At the PBE level, wurtzite LiF shows a V/N of 10.7 Å³/atom. Experiment gives LiF (Fm-3m) a volume of 8.17 Å³/atom (diffraction).
According to SevenNet-l3i5 (machine-learned potential), TaWC2 (space group P-3m1) (remark: without LO-TO splitting) has a maximum zone-center phonon frequency (no LO-TO splitting) of 516 cm⁻¹.
At the PBE level, CoNiF4 (space group Cmmm) (+3.6% biaxial strain in the (001) plane, other dimensions held) (remark: doubtful) shows a strain energy of 18.20 meV atom⁻¹.
According to HSE06, a free-standing 2D crystal of Sc3In2GaSe6Te3 (remark: doubtful: the step to a band edge, which was taken from another method's bands, may not hold here) has an EA of 5.18 eV.
According to GW (G₀W₀@PBE), anatase HfO2 (space group I41/amd) (-3% biaxial strain in the (001) plane, other dimensions held) has a calculated band gap Eg of 6.62 eV. As measured, unstrained HfO2 (phase not stated) has a band gap of 5.8 eV (approximate value).
According to PBEsol, AuIn8Sb (space group C222) has a lowest zone-center optical phonon frequency (negative if imaginary) of 25.22 cm⁻¹.
At the LDA level, Hf2RuNi (space group P4/mmm) shows an average DOS within approximately ±0.4 eV of the Fermi level of 0.742 states/eV per atom.
According to PBE, Mn2HgTe3 (space group I-4m2) (spins alternating (100) planes) has a highest spin magnetic moment among all atomic sites of 4.114 μB.
According to PBEsol, CoAg2Al (space group P3m1) (+0.75% uniaxial strain along [11-20]) has a calculated band gap Eg of 0.00 eV.
At the LDA level, a sheet of Si3H (-2% biaxial strain in its plane) shows a thickness d from the bottommost to the topmost atom of 10.12 angstrom, a min. H–1NN distance of 1.506 angstrom and a longest H bond length in the first coordination shell of 1.506 angstrom.
According to PBE, a free-standing 2D crystal of ordered Sc2Te1.5Se1.5 has an enthalpy of formation of -1.40 eV atom⁻¹.
According to PBEsol, GeSi2C3 (space group I-4m2) has an elastic modulus C33 of 361.4 GPa and an elastic modulus C44 of 222.8 GPa.